Calculations on MgGa2SnAs4 (space group #121) with PBE0 yield a shear modulus (Hill average) of 34.05 GPa, a Young's modulus (Hill average) of 86.51 GPa, an elastic constant C11 of 91.79 GPa, an elastic constant C12 of 47.12 GPa, an elastic constant C13 of 47.24 GPa and an elastic constant C33 of 98.01 GPa. Calculations on TiV3 (space group P4/nmm) with PET-MAD-S 1.6 (machine-learned potential) yield a shear modulus (Hill average) of 23.33 GPa, a Young's modulus (Hill average) of 65.48 GPa, an elastic constant C11 of 180.4 GPa, an elastic constant C12 of 80.09 GPa, an elastic constant C13 of 84.15 GPa and an elastic constant C33 of 161.7 GPa. With rigid-ion Morse (force field), we obtain for ZnAl2SnO6 (space group #146) a shear modulus (Hill average) of 97.29 GPa, a Young's modulus (Hill average) of 252.1 GPa, an elastic constant C11 of 383.4 GPa, an elastic constant C12 of 157.8 GPa, an elastic constant C13 of 112.3 GPa and an elastic constant C33 of 330.2 GPa. With MACE-MPA-0 (machine-learned potential), we obtain for Ti4TaRu3Al2 (space group P4mm) a shear modulus (Hill average) of 60.31 GPa, a Young's modulus (Hill average) of 160.1 GPa, an elastic constant C11 of 271.5 GPa, an elastic constant C12 of 112.9 GPa, an elastic constant C13 of 130.3 GPa and an elastic constant C33 of 154.3 GPa. With WC, we obtain for Sr2CdO2Br2 (space group #12) a shear modulus (Hill average) of 18.31 GPa, a Young's modulus (Hill average) of 48.50 GPa, a Poisson's ratio (Hill average) of 0.324, a longitudinal speed of sound in a polycrystal of 3.748 km/s and a transverse speed of sound in a polycrystal of 1.912 km/s. With MACE-MPA-0 (machine-learned potential), we obtain for Ru2AgNi (space group P4mm) a shear modulus (Hill average) of 77.96 GPa, a Young's modulus (Hill average) of 200.9 GPa, an elastic constant C11 of 313.8 GPa, an elastic constant C12 of 71.70 GPa, an elastic constant C13 of 115.9 GPa and an elastic constant C33 of 202.4 GPa. With PET-MAD-S 1.6 (machine-learned potential), we obtain for Ge3Sn3Se2Te4 (space group #12) a shear modulus (Hill average) of 21.06 GPa, a Young's modulus (Hill average) of 50.15 GPa, a Poisson's ratio (Hill average) of 0.191, a longitudinal speed of sound in a polycrystal of 3.042 km/s, a transverse speed of sound in a polycrystal of 1.881 km/s and an elastic Debye temperature of 201.3 K. With PET-OMat-S+D3(BJ) (machine-learned potential), we obtain for In2Al2P3Sb (space group Pmm2) a shear modulus (Hill average) of 29.69 GPa, a Young's modulus (Hill average) of 77.47 GPa, a Poisson's ratio (Hill average) of 0.305, a Vickers hardness (empirical estimate) of 4.483 GPa, a longitudinal speed of sound in a polycrystal of 5.032 km/s and a transverse speed of sound in a polycrystal of 2.666 km/s. With PET-OMat-S (machine-learned potential), we obtain for Cu3Co4Ge2 (space group #164) a shear modulus (Hill average) of 52.60 GPa, a Young's modulus (Hill average) of 142.9 GPa, an elastic constant C11 of 279.3 GPa, an elastic constant C12 of 130.4 GPa, an elastic constant C13 of 99.84 GPa and an elastic constant C33 of 296.8 GPa. Calculations on MgLa3Y2 (space group P4/mmm) with SevenNet-0 (machine-learned potential) yield a shear modulus (Hill average) of 4.60 GPa, a Young's modulus (Hill average) of 13.14 GPa, an elastic constant C11 of 32.50 GPa, an elastic constant C12 of 29.85 GPa, an elastic constant C13 of 27.87 GPa and an elastic constant C33 of 45.12 GPa. Calculations on SrZn3O4 (space group #221) with MACE-MPA-0 (machine-learned potential) yield a shear modulus (Hill average) of 69.48 GPa, a Young's modulus (Hill average) of 178.4 GPa, an elastic constant C11 of 222.0 GPa, an elastic constant C12 of 95.62 GPa, an elastic constant C44 of 74.03 GPa and a Poisson's ratio (Hill average) of 0.284. Experiment gives BN (F-43m) a shear modulus of 405 GPa (cubic, polycrystal, 298 K), a Young's modulus of 909 GPa (cubic (c-BN)), a C11 of 820 GPa, a C12 of 190 GPa (cubic (c-BN)), a C44 of 480 GPa and a Poisson's ratio of 0.12 (single crystal, dense-aggregate value from single-crystal elastic constants). With DFT (r2SCAN), we obtain for BN (space group F-43m) a shear modulus (Hill average) of 402.1 GPa, a Young's modulus (Hill average) of 898.6 GPa, an elastic constant C11 of 820.3 GPa, an elastic constant C12 of 177.1 GPa, an elastic constant C44 of 466.8 GPa and a Poisson's ratio (Hill average) of 0.117. Experimentally, AlAs (F-43m) at ambient pressure has a shear modulus of 44 GPa and a Young's modulus of 116 GPa. Experimentally, AlAs (zincblende, F-43m) at ambient pressure has a C11 of 119.9 GPa, a C12 of 57.5 GPa and a C44 of 57 GPa (298 K). With DFT-LDA, we obtain for zinc-blende AlAs (space group F-43m) (at 6 GPa) a shear modulus (Hill average) of 41.01 GPa, a Young's modulus (Hill average) of 108.2 GPa, an elastic constant C11 of 135.2 GPa, an elastic constant C12 of 82.64 GPa and an elastic constant C44 of 55.23 GPa. With BEEF-vdW, we obtain for Cs2CdSnCl6 (space group #225) a shear modulus (Hill average) of 11.57 GPa, a Young's modulus (Hill average) of 30.07 GPa, an elastic constant C11 of 45.36 GPa, an elastic constant C12 of 14.83 GPa and an elastic constant C44 of 9.60 GPa. Calculations on HfTi2Ru3Al6 (space group #44) with DFT (PBEsol) yield a shear modulus (Hill average) of 50.17 GPa, a Young's modulus (Hill average) of 136.9 GPa, a highest zone-centre vibration of the computed cell of 396.4 cm⁻¹, an energy of mixing from TiRuAl2 and HfRuAl2 in the F-43m structure of 1.287 meV/atom, a Poisson's ratio (Hill average) of 0.365 and a longitudinal speed of sound in a polycrystal of 5.800 km/s. With MACE-MPA-0+D3(BJ) (machine-learned potential), we obtain for InAlGa2S6 (space group #8) a shear modulus (Hill average) of 31.48 GPa, a Young's modulus (Hill average) of 82.51 GPa, a Poisson's ratio (Hill average) of 0.310, a longitudinal speed of sound in a polycrystal of 5.405 km/s, a transverse speed of sound in a polycrystal of 2.835 km/s and an elastic Debye temperature of 347.3 K.